Computed values

HSE06 hybrid DFT gives the (001) surface of Ba3Zn2Ge4 (C2/m) (8.9 Å film) a N(E) within ~0.2 eV of EF of 0.381 states/eV per atom. BEEF-vdW predicts that a Mo2C(11-20) slab (No. 166) (10.4 Å thin film) has a N(E) within ~0.2 eV of EF of 0.893 states/eV per atom. HSE06 hybrid DFT gives Sc2LaNO2 (No. 164) a N(E) within ~0.2 eV of EF of 0.128 states/eV per atom. vdW-DF gives IrMnMoSi (No. 216) (remark: doubtful) a N(E) within ~0.2 eV of EF of 0.325 states/eV per atom, a mean carrier speed at the Fermi energy of 3.471 10⁵ m/s, a spin polarization P close to the Fermi level of 35.08 % and a maximum local spin moment of 2.675 μB. r2SCAN meta-GGA gives a GaAu6Mg5(001) slab (No. 71) (6.9 Å thin film) a N(E) within ~0.2 eV of EF of 0.333 states/eV per atom. BEEF-vdW predicts that UAuSn (P63/mmc) has a N(E) within ~0.2 eV of EF of 1.051 states/eV per atom, a spin polarization P close to the Fermi level of 38.02 % and a maximum local spin moment of 2.869 μB. Measurements on UAuSn (alloy, P63/mmc) find an ordered moment of 1.1 μB (for U, neutron powder diffraction). HSE06 hybrid DFT predicts that CoFe2Mn2 (No. 160) has a N(E) within ~0.2 eV of EF of 0.950 states/eV per atom. r²SCAN+SOC gives an InPtMg(110) slab (No. 216) (13.4 Å thin film) a N(E) within ~0.2 eV of EF of 0.489 states/eV per atom.